Simulation summary

Calculations on BaSrHf2O6 in P4/mmm (+2.4% shear strain between [110] and [001]) with PET-OMat-S (machine-learned potential) yield an E(ε) − E(0) of 2.198 meV per atom and a τ of 2.021 GPa. With PW91, we obtain for Ti2Fe3Ga in P63/mmc, #194 (at the lattice parameters of Zr2Fe3Ga) (remark: doubtful) an electronic DOS in a window of about ±0.4 eV centered on the Fermi energy of 0.774 states/eV per atom, a spin polarization near the Fermi level of -10.57 % and a maximum spin magnetic moment on a single atom of 1.952 μB. Calculations on BaSrPtO4 in I4mm, #107 with LAK (remark: doubtful) yield an electronic DOS in a window of about ±0.2 eV centered on the Fermi energy of 0.078 states/eV per atom. With GGA-PBEsol, we obtain for In2GaAlN4 in R3m, #160 a hole effective mass (harmonic mean over directions) of 0.187 mₑ. Calculations on Cs2Pb2Cl5Br in Cmmm, #65 with GGA-PBEsol yield a lattice parameter a of 11.26 Å, a b-axis lattice constant of 11.57 Å, a cell length c of 5.597 Å, a D_calc of 4.269 g cm⁻³, an average nearest-neighbor distance of 2.987 Å and a minimum distance from Cl to its nearest neighbors of 2.816 Å. With PBE+D3(BJ), we obtain for Se3As2S11 in P-1 (-0.8% uniaxial strain along [001]) a hole effective mass (harmonic mean over directions) of 1.216 mₑ, an E(ε) − E(0) of 0.187 meV per atom and a σ_uniaxial (tensile > 0) of -0.280 GPa. Calculations on Pb2ZrTiO6 in P4mm with GW (G₀W₀@PBEsol) yield a calculated electronic band gap of 3.61 eV. Calculations on Hg3S2Se in P3m1, #156 with GGA-PBE yield a V/N of 28.2 A^3/atom. Calculations on c-boron nitride with HSE yield a calculated electronic band gap of 5.82 eV. When BN (F-43m) is measured, the band gap is 6.22 eV (zincblende). With GGA-PBE, we obtain for PbZn4Se5 in I4/mmm, #139 (at 3 GPa) a V/N of 20.8 A^3/atom. Calculations on Cu2BaGeO4 in P-3m1 with GGA-PBEsol (remark: doubtful: it includes the strain energy of another functional's geometry) yield an E_f of -1.00 eV per atom. Calculations on IrPt2PdSi4 in Pm, #6 (+3% [001] uniaxial strain) with GGA-PBE yield a lattice parameter a of 5.544 Å, a b-axis lattice constant of 3.523 Å, a cell length c of 6.218 Å, a D_calc of 10.95 g cm⁻³, an average nearest-neighbor distance of 2.432 Å and a minimum distance from Ir to its nearest neighbors of 2.425 Å.